Formula & Space group & System & Functional & Mean atomic volume [Å^3/atom] & measured \\
\hline
columbium & - & - & DFT (PBEsol) & 18 & volume 18.56 Å³/atom (diffraction) \\
hafnium tantalum carbide HfTaC & P3m1, No. 156 & - & DFT (PBEsol) & 15 & - \\
titanium(III) nitride & - & at 4.5 gigapascals & MEAM (force field) & 9 & TiN (Fm-3m) at ambient pressure: volume 9.51 Å³/atom (diffraction) \\
ZrMo$_2$ Laves phase & - & at 5 gigapascals & vdW-DF-C09 & 17 & ZrMo2 (Fd-3m) at ambient pressure: volume 18.15 Å³/atom (diffraction) \\
antifluorite dimagnesium stannide & Fm$\bar{3}$m, No. 225 & - & SCAN & 26 & volume 25.80 Å³/atom (diffraction) \\
barium hydride nitride & R$\bar{3}$m, No. 166 & - & DFT (PBEsol) & 23 & volume 23.97 Å³/atom (293 K, diffraction) \\
B2 CoAl & Pm-3m & +2.25% biaxial strain in the (111) plane & EAM (force field) & 13 & - \\
Cu2O & Pn-3m & -1.5% biaxial strain in the (001) plane & PET-OMAD-S+D3(BJ) (machine-learned potential) & 12 & unstrained Cu2O (Pn-3m): volume 12.96 Å³/atom (diffraction) \\
cadmium zinc telluride CdZnTe$_2$ & P$\bar{4}$m2, No. 115 & - & MS2 & 31 & - \\
V & Im-3m & - & DFT (PBEsol) & 13 & volume 13.86 Å³/atom (diffraction) \\
GeSi3 & P-4m2 & -1.6% biaxial strain in the (001) plane & GFN1-xTB (tight binding) & 22 & - \\
gallium aluminum nitride GaAl$_2$N$_3$ & P3m1, No. 156 & - & PET-OMAD-S (machine-learned potential) & 11 & - \\
Nb$_4$Ru$_2$CN & P$\bar{3}$m1, No. 164 & - & DFT (PBE) & 14 & - \\
Ca$_3$AsCl$_3$ & Pm$\bar{3}$m, No. 221 & - & DFT (PBEsol) & 26 & - \\
gallium scandium indium nitride Ga$_2$ScInN$_4$ & P4mm, No. 99 & - & r2SCAN meta-GGA & 11 & - \\
rock-salt CaS & Fm-3m & - & PBE+D3 & 23 & volume 23.03 Å³/atom (diffraction) \\
TiSiC & I$\bar{4}$m2, No. 119 & - & DFT (PBEsol) & 12 & - \\
B1 caesium hydride & - & - & r2SCAN meta-GGA & 32 & volume 32.40 Å³/atom (diffraction) \\
BAl$_2$AsSb$_2$ & I$\bar{4}$m2, No. 119 & - & PET-OMAD-S+D3(BJ) (machine-learned potential) & 22 & - \\
Pd2Si & Fm-3m & - & DFT-LDA & 15 & Pd2Si (P-62m): volume 13.94 Å³/atom (diffraction) \\
SiGe & R$\bar{3}$m, No. 166 & - & RPBE & 23 & - \\
Ca$_3$Ga$_3$Sn$_2$GeH$_3$ & R3, No. 146 & - & DFT (PBEsol) & 19 & - \\
antifluorite dipotassium telluride & - & - & DFT (PBEsol) & 44 & volume 46.50 Å³/atom (diffraction) \\
zinc-blende boron monophosphide & F$\bar{4}$3m, No. 216 & -1.2% (001) biaxial strain & PBEsol+D3(BJ) & 11 & unstrained BP (F-43m): volume 11.68 Å³/atom (diffraction) \\
NaCl-type barium monoselenide & - & +1.5% (001) biaxial strain & DFT (PBE) & 38 & unstrained BaSe (Fm-3m): volume 35.94 Å³/atom (diffraction) \\
molybdenum tungsten carbide MoWC$_2$ & P$\bar{3}$m1, No. 164 & - & DFT-LDA & 10 & - \\
aluminium antimonide & - & [111] axis strained uniaxially by +1.5% & PET-OMat-S (machine-learned potential) & 30 & unstrained AlSb (F-43m): volume 28.86 Å³/atom (diffraction) \\
perovskite potassium zinc trifluoride & Pm$\bar{3}$m, No. 221 & - & DFT (PBE) & 14 & volume 13.29 Å³/atom (diffraction) \\
Ba2MgWS6 & Fm-3m & - & DFT-LDA & 22 & - \\
molybdenum tantalum tungsten nitride Mo$_2$TaWN$_2$ & P4mm, No. 99 & - & DFT (PBE) & 12 & - \\
AlBNAs & R3m, No. 160 & [0001] axis strained uniaxially by -3% & PBE+rVV10L & 12 & - \\
Ba$_2$NCl & R$\bar{3}$m, No. 166 & - & vdW-DF2 & 30 & - \\